compound	space group	system	method	remark	theoretical lowest direct bandgap [eV]	observed
3R-MoS2	R3m	ε_biax = -3% in the (0001) plane, all other strains zero	non-SCC DFTB+LJ (tight binding)	-	2.599	-
SbScSe2Te	R3m	in the SbGaSe2Te lattice	r²SCAN0	-	1.049	-
cubic HfO2	-	-	GW (G₀W₀@PBE)	-	5.061	HfO2 (phase not stated): smallest direct gap 5.9 eV
Cl2IK3	P-6m2	at 6 GPa	HSEsol	-	4.467	-
In3AlP3As	R3m	-	DFT-PBE	-	0.761	-
ordered Ge0.5Si2.5N4	Pm	ε_biax = +2% in the (001) plane, all other strains zero	GFN1-xTB (tight binding)	-	3.669	-
SrPbCl4	R-3m	+4.5% uniaxial strain along [11-20], other dimensions held	HSE06@PBE	-	5.258	-
Ba3P4	Fdd2	in the Sr3P4 lattice	TASK	-	0.710	-
hawleyite (CdS)	-	+4.5% shear, axes [001] and [110]	PW91	-	0.917	unstrained CdS (sphalerite, F-43m): band gap 2.42 eV (298 K)
O3SrZr	P4mm	-	HSE06@PBE	-	5.648	-
zinc-blende AsGa	F-43m	uniaxial ε_[111] = -4.5%, ε_⊥ = 0	HSE06@PBE	-	0.888	unstrained AsGa (F-43m): band gap 1.35 eV (direct)
MoS3	-	isolated sheet, uniaxial Δa/a_0 = +0.75%, with a the shortest lattice vector	DFT-HSE06	doubtful: the cells may differ in a second way, such as a distortion that only some of them made, so their differences needn't come from the stated change	2.180	-
SbSnTe4Y	-	isolated sheet, in the SnBiSbTe4 lattice	DFT-PBEsol	-	0.597	-
ordered ZnS0.5Se0.5	P3m1	under biaxial strain of +3% in the (0001) plane	MS2	-	1.811	-
I2Pb	P42/mnm	-	DFT-PBEsol	-	2.108	I2Pb (P-3m1): band gap 2.3 eV
wurtzite CuI	P63mc	-	B3LYP	-	2.656	CuI (F-43m): band gap 3.12 eV